First-principles data

With DFT-PBEsol, we obtain for rhombohedral CsCl3 (R-3m) a volume of 47.0 Å³ per atom.
With vdW-DF3-opt2, we obtain for monteponite (cadmium(II) oxide) ([001] axis strained uniaxially by -4.5%) a volume of 13.1 Å³ per atom. Measurements on unstrained CdO (Fm-3m) find a volume of 12.95 Å³/atom (diffraction).
Calculations on cubic RhGa2 (Fm-3m) with DFT (LDA) yield a volume of 16.3 Å³ per atom.
Calculations on Cr4Al11 (P-1) (at 8 GPa) with SOGGA (remark: doubtful: the cells may differ in a second way, such as a distortion that only some of them made, so their differences needn't come from the stated change) yield a volume of 13.4 Å³ per atom.
With DFT-PBEsol, we obtain for rhombohedral Pb7SSe5Te (R3m) ([0001] axis strained uniaxially by +1.5%) a volume of 28.8 Å³ per atom.
With MACE-MPA-0 (machine-learned potential), we obtain for monoclinic Pt2SnSi (P2_1/m) a volume of 18.3 Å³ per atom.
With DFT-r2SCAN, we obtain for Co2Ni3PtGe6 (Pm) a volume of 13.3 Å³ per atom.
With DFT-PBEsol, we obtain for CsAlSe2 (Immm) (at 8 GPa) a volume of 25.2 Å³ per atom.